## As1 Ga1, uniaxially strained by +3% along [001]
PET-OMat-S (machine-learned potential) results
strain energy per atom: 5.103 meV atom⁻¹
stress along the uniaxial loading direction (positive for tension): 2.283 GPa

## Nb2 Rh1 V1 [P4/mmm, tetragonal], +4.5% equibiaxial strain in (001), other strain components zero
r²SCAN results
average distance from each atom to its closest neighbor: 2.805 Å
d_min(V–first shell): 2.793 Å
maximum first-shell V–neighbour separation r_max: 2.793 Å

## ordered Ge0.5Si0.5O2 [Cmmm, orthorhombic], at a pressure of 16 GPa
HSE06 results
calculated minimum direct band gap: 6.041 eV

## γ-InSe [R3m], -1.5% uniaxial strain along [1-100]
r2SCAN+D3(BJ) results
strain energy per atom: 1.284 meV atom⁻¹
stress along the uniaxial loading direction (positive for tension): -0.905 GPa

## Ag1 Hf2 Mo1 [P4/mmm, tetragonal]
PBEsol results
V/N: 18.4 Å³ per atom

## In2GaAlSb4 [Cm]
HSE06 results
calculated bandgap: 0.57 eV

## Al1 N3 Sc1 Y1 [P3m1, trigonal], uniaxially strained by +1.6% along [1-100]
LAK results
V/N: 11.7 Å³ per atom

## Al3 In3 P1 Sb5 [P3m1, trigonal]
revTPSS results
remark: doubtful: it includes the strain energy of another functional's geometry
formation energy: -0.06 eV/atom

## Sc2CF2 [P-3m1]
LDA results
electron band mass: 0.56 m₀

## Ga1 Mo1 Nb1 Sc1 [P4mm, tetragonal]
LDA results
V/N: 16.6 Å³ per atom

## zinc-blende GaSb [F-43m]
PBE0 results
calculated bandgap: 1.37 eV
experiment: band gap = 0.81 eV (zincblende, 4 K)

## Be4 O1 Te3 [P-43m, cubic]
MACE-MPA-0 (machine-learned potential) results
S-wave velocity of the polycrystalline material: 2.586 km/s
Debye temperature ΘD from the average sound velocity: 332.2 K

## Li6 S2 Se1 [I4/mmm, tetragonal]
PBEsol results
cell parameter a: 4.064 Å
lattice constant c: 17.29 Å
theoretical density: 2.148 g/cc
average distance from each atom to its closest neighbor: 2.478 Å

## Ga3NAs2 [Pmm2]
TASK results
calculated bandgap: 0.00 eV

## Y2NO [R-3m]
r²SCAN results
formation energy: -2.61 eV/atom

## F1 O4 Sc2 Tl1 [C2/m, monoclinic]
mTASK results
remark: doubtful
hole conductivity effective mass (directional harmonic mean): 1.263 m₀

## Al2 In1 N1 Sb2 [Cm, monoclinic]
PBEsol results
formation energy: -0.22 eV/atom

## Au2 Cd1 Ge1 Te4 [I-42m, tetragonal], at the lattice parameters of Au2CdSiTe4
r²SCAN results
remark: without LO-TO splitting
maximum zone-center phonon frequency (no LO-TO splitting): 216 cm⁻¹

## Au2CdSnS3Se [Cm], on the lattice of Ag2CdSnS3Se
HSE06 results
remark: doubtful: two programs disagree under PBEsol
average distance from each atom to its closest neighbor: 2.406 Å
mean distance d_avg of the 4 nearest atoms from the Au site: 2.699 Å

## C4 Ti3 W1 [Pmm2, orthorhombic]
HSE06 results
V/N: 10.6 Å³ per atom

## Al4 As2 P1 Sb1 [R3m, rhombohedral]
MS0 results
electron band mass: 0.34 m₀

## Al2 Ni1 [Cmmm, orthorhombic]
SevenNet-l3i5 (machine-learned potential) results
formation energy: -0.39 eV/atom

## Ga1 Sb3 Se4 Te2 [Cm, monoclinic]
r2SCAN+D3(BJ) results
V/N: 28.6 Å³ per atom

## Ba2HfSe4 [I4/mmm], +1.5% biaxial strain in the (001) plane, other dimensions held
PBEsol results
lowest optical phonon frequency at Γ (imaginary shown as negative): -25.39 cm⁻¹